{"compound": "monoclinic Sc2GeSiO7", "space_group": "C2/m", "system": "ordered C2/m structure with 100% unlike-atom pairs", "method": "SevenNet-0+D3(BJ) (machine-learned potential)", "modulus of rigidity (Hill average) [GPa]": 56.30, "VRH Young's modulus [GPa]": 149.2, "highest phonon frequency at q = 0 for the cell used in the calculation [1/cm]": 1056, "energy relative to the Cm ordering [meV atom⁻¹]": 0.565}
{"compound": "monoclinic CaMnO2", "space_group": "C2/m", "system": "(001)-plane biaxial strain: -2.4%", "method": "PET-OMat-S (machine-learned potential)", "V/N [Å³/atom]": 12.3}
{"compound": "monoclinic WGeSi", "space_group": "Cm", "system": "uniaxially strained by -4.5% along [010]", "method": "DFT-r2SCAN", "V/N [Å³/atom]": 13.9}
{"compound": "tetragonal Ba2HfS4", "space_group": "I4/mmm", "system": "(100)-plane biaxial strain: -1.5%", "method": "PET-MAD-S 1.6 (machine-learned potential)", "elastic strain energy [meV atom⁻¹]": 5.663, "half-trace of the in-plane stress tensor (compression negative) [GPa]": -2.259}
{"compound": "monoclinic TaVP2", "space_group": "C2", "system": "(001)-plane biaxial strain: +0.5%", "method": "DFT-r2SCAN", "unit-cell edge length a [Å]": 4.629, "b [Å]": 11.12, "cell length c [Å]": 7.225, "D_calc [g cm⁻³]": 8.289, "⟨d_NN⟩ [Å]": 2.427, "shortest Ta–neighbor distance in the first coordination shell [Å]": 2.479}
{"compound": "Mo4SSe3Te4", "space_group": "Pm", "system": "-2.4% uniaxial strain along [010]", "method": "HSE06@PBE", "calculated band gap [eV]": 0.87}
{"compound": "Hf2TiSiO8", "space_group": "I-4m2", "system": "-2.4% uniaxial strain along [110]", "method": "optB88-vdW", "elastic strain energy [meV atom⁻¹]": 3.002, "uniaxial stress (tension positive) [GPa]": -3.448}
{"compound": "KScAg4O4", "space_group": "I-4m2", "method": "DFT-PBEsol", "V/N [Å³/atom]": 15.2}
{"compound": "orthorhombic La3TaO7", "space_group": "Cmmm", "system": "(001)-plane biaxial strain: +0.5%", "method": "MACE-MPA-0 (machine-learned potential)", "elastic strain energy [meV atom⁻¹]": 0.507, "half-trace of the in-plane stress tensor (compression negative) [GPa]": 1.036}
{"compound": "Ca2CuFeO4", "space_group": "P4/mmm", "method": "rigid-ion Morse (force field)", "remark": "doubtful: it relaxed to a cell whose proportions differ from the given one's by over 8%", "bulk modulus [GPa]": 139}
{"compound": "orthorhombic ZrGeO4", "space_group": "Pmn2_1", "system": "(100)-plane biaxial strain: -1.5%", "method": "PET-OMAD-S (machine-learned potential)", "V/N [Å³/atom]": 10.8, "observed": "unstrained ZrGeO4 (I41/a): volume 10.41 Å³/atom (diffraction)"}
{"compound": "orthorhombic CuAuGe2", "space_group": "Pmn2_1", "method": "PET-OMat-S (machine-learned potential)", "V/N [Å³/atom]": 18.2}
{"compound": "rhombohedral ordered ZnS0.2Te0.8", "space_group": "R3m", "system": "(0001)-plane biaxial strain: +1.2%", "method": "DFT-PBEsol", "unit-cell edge length a [Å]": 4.252, "cell length c [Å]": 50.96, "D_calc [g cm⁻³]": 5.429, "⟨d_NN⟩ [Å]": 2.547, "shortest Te–neighbor distance in the first coordination shell [Å]": 2.612, "longest center-to-vertex distance in the Te coordination polyhedron [Å]": 2.628}
{"compound": "tetragonal BaCrSb2", "space_group": "I4/mmm", "system": "uniaxially strained by -0.75% along [001]", "method": "DFT-PBE", "V/N [Å³/atom]": 30.4}
{"compound": "rhombohedral ordered In0.75Al0.25N", "space_group": "R3m", "system": "(10-10)-plane biaxial strain: -3%", "method": "DFT-PBEsol", "remark": "doubtful: the gap is so narrow that the bands may be crossed or inverted", "calculated min. direct gap [eV]": 0.084}
{"compound": "tetragonal ZnAl2O4", "space_group": "I4/mmm", "method": "DFT-PBEsol", "D_calc [g cm⁻³]": 4.166, "⟨d_NN⟩ [Å]": 1.775, "unit-cell edge length a [Å]": 3.793, "cell length c [Å]": 10.16, "mean distance between the Al site and its first-shell neighbors [Å]": 1.684, "observed": "ZnAl2O4 (gahnite, Fd-3m): density 4.62 g/cm³ (298 K)"}
{"compound": "monoclinic TaPt3Se8", "space_group": "P2/m", "system": "+3.6% (100) biaxial strain, out-of-plane dimension fixed", "method": "PBE+D3(BJ)", "remark": "doubtful: the average over energy may be far from the value at the Fermi level itself, and can even change the other way", "density of states within about 0.4 eV of the Fermi energy [states/eV per atom]": 0.383}
{"compound": "body-centered cubic Ta", "system": "(110)-plane biaxial strain: +1.5%", "method": "DFT-PBEsol", "remark": "doubtful", "elastic strain energy [meV atom⁻¹]": 7.282}
{"compound": "Sr2MgReO6", "space_group": "Fm-3m", "system": "+4.5% shear strain between [001] and [110]", "method": "DFT-PBE", "⟨d_NN⟩ [Å]": 2.104, "shortest Re–neighbor distance in the first coordination shell [Å]": 1.923, "longest center-to-vertex distance in the Re coordination polyhedron [Å]": 1.924}
{"compound": "CsCl-type IrAl", "method": "DFT-r2SCAN", "V/N [Å³/atom]": 13.4}
{"compound": "LaY3Pt4Bi4", "space_group": "Cm", "method": "DFT-PBEsol", "heat of formation [eV per atom]": -1.04}
{"compound": "tetragonal ordered Hf0.5Ti0.5Se2", "space_group": "P-4m2", "method": "PET-OMat-S (machine-learned potential)", "min. optical phonon freq. at Γ (imag. as negative) [1/cm]": -71.71}
{"compound": "monoclinic ordered MoSe0.5Te1.5", "space_group": "Pm", "system": "(001)-plane biaxial strain: -1%", "method": "r2SCAN+D3(BJ)", "longest center-to-vertex distance in the Mo coordination polyhedron [Å]": 2.856, "lattice strain Δd/d_0 of the (001) planes [%]": 1.353}
{"compound": "cubic GdYAl4", "space_group": "F-43m", "method": "PET-OMat-S (machine-learned potential)", "V/N [Å³/atom]": 20.5}